First-principles data

According to DFT-r2SCAN, BaSn$_4$Te$_5$ (#166) has a mean atomic volume of 34.7 Å^3/atom.
At the DFT-r2SCAN level, Cs$_3$BaF$_5$ (#10) shows a mean atomic volume of 26.3 Å^3/atom.
At the r2SCAN+rVV10 level, Li$_6$NBr$_3$ (#225) shows a mean atomic volume of 17.7 Å^3/atom. When it is measured, the volume is 17.59 Å³/atom (diffraction).
According to DFT-PBE, Li$_2$NiMnO$_4$ (#1) has a mean atomic volume of 8.6 Å^3/atom.
At the DFT-HSE06 level, ZnHfN$_2$ (#156) shows a mean atomic volume of 12.1 Å^3/atom.
According to DFT-HSE06, MgGa2O(BO3)2 (C2) has a mean atomic volume of 12.4 Å^3/atom.
At the DFT-PBEsol level, alpha-NaAlO$_2$ shows a mean atomic volume of 9.5 Å^3/atom.
At the DFT-r2SCAN level, Na$_3$Tl$_5$S$_8$ (#5) shows a mean atomic volume of 25.5 Å^3/atom.